Computed values

PET-OMAD-S (machine-learned potential) run on (0001) WSn2 surface (space group P6_222, hexagonal), 7.5 Å thick layer finished: surface energy = 0.93 J/m²
DFT (PBEsol) run on AlGa3N4 (space group P3m1) finished: energy of formation = -0.85 eV per atom
rev-vdW-DF2 run on magnesium indium selenide (MgIn2Se4) (space group R-3m, rhombohedral) finished: lattice constant a = 4.098 Å, lattice constant c = 39.86 Å [expt.: a = 4.03, c = 39.7 Å]
r2SCAN+rVV10 run on MnPS3 (space group C2/m), sheet, 2 layers (remark: not the ground state) finished: electron affinity = 4.90 eV
DFT (PBEsol) run on NaTiWO4, 2D sheet finished: lattice constant a = 2.869 Å, height between the outermost atoms = 8.063 Å
SCAN run on (1 1 0) rocksalt lead(II) selenide surface (space group Fm-3m, cubic), 19.8 Å thick layer finished: electron affinity = 4.20 eV [expt.: PbSe (Fm-3m): electron affinity 4.2 eV]
DFT (PBEsol) run on Sc2InAl2N5 (space group R-3m, rhombohedral) finished: shear modulus (Hill average) = 133.3 GPa, Young's modulus (Hill average) = 332.7 GPa, elastic constant C11 = 422.6 GPa, elastic constant C12 = 138.3 GPa
PBE+D3(BJ) run on gold monobromide (AuBr) (space group P4_2/ncm, tetragonal), 2D sheet, 1-layer-thick film finished: mean electron mass = 1.61 electron masses
DFT (r2SCAN) run on VSnO4 (space group Cmmm, orthorhombic) finished: lattice constant a = 6.485 Å, lattice constant b = 6.529 Å, lattice constant c = 3.110 Å, density = 5.893 g/cm³, mean distance to the nearest neighbour = 1.945 Å, mean distance from Sn to its 6 nearest neighbours = 2.057 Å
hybrid DFT (HSE06) run on Al3GaAs4 (space group P-43m, cubic) (remark: doubtful: it includes the strain energy of another functional's geometry) finished: energy of mixing from GaAs and AlAs in the F-43m structure = 1.951 meV/atom
DFT (PBEsol) run on CrFe2 (space group P-3m1) finished: lattice constant a = 3.958 Å, lattice constant c = 2.401 Å, density = 8.347 g/cm³, mean distance to the nearest neighbour = 2.401 Å, shortest distance between two atoms = 2.401 Å
PBE+D3(BJ) run on InTeI (space group P2_1/c, monoclinic), 2D sheet, 1-layer-thick film finished: mean electron mass = 1.58 electron masses
DFT (LDA) run on RuRh (space group C2), (100) surface, 9.1 Å film (remark: doubtful: it includes the strain energy of another functional's geometry) finished: surface energy = 3.37 J/m²
r2SCAN+D3(BJ) run on GeSi3C3Sn (space group P3m1) finished: density of states within about 0.4 eV of the Fermi level = 0.133 states/eV per atom
DFT (PBE) run on (0 0 1) η-AuSn4 surface (space group Ccce, orthorhombic), 13.1 Å thick layer finished: work function = 4.24 eV
PET-MAD-S 1.6 (machine-learned potential) run on TaVNb4N6 (space group P-62m, hexagonal) finished: energy of formation = -1.35 eV per atom
rVV10 run on Ge4O2SeTe (space group Pm) (remark: doubtful: the gap is so narrow that the bands may be crossed or inverted) finished: calculated band gap = 0.08 eV
HSE06@PBE run on (1 0 0) matlockite-type PbFBr surface, 8.3 Å thick layer finished: calculated band gap = 4.30 eV
LAK run on 1T-NiTe2 (space group P-3m1) finished: density of states within about 0.4 eV of the Fermi level = 0.484 states/eV per atom
PET-OMat-S (machine-learned potential) run on BaCuCoAs2 (space group I-4m2, tetragonal) finished: lowest optical phonon at the zone centre (negative if imaginary) = 76.80 cm⁻¹
DFT (PBEsol) run on (1 0 1) tetragonal tungsten disilicide surface (space group I4/mmm, tetragonal), 6.0 Å thick layer finished: work function = 5.06 eV [expt.: WSi2 (I4/mmm): work function 4.62 eV]
RPBE run on molybdenum mononitride (MoN) (space group P6_3/mmc, hexagonal) finished: density of states within about 0.4 eV of the Fermi level = 0.444 states/eV per atom
DFT (LDA) run on indium monoselenide (InSe) (space group R3m, rhombohedral), 2D sheet, 1-layer-thick film finished: mean electron mass = 0.17 electron masses
SevenNet-l3i5 (machine-learned potential) run on (11-20) HfSe surface (space group P-6m2, hexagonal), 7.0 Å thick layer finished: surface energy = 1.07 J/m²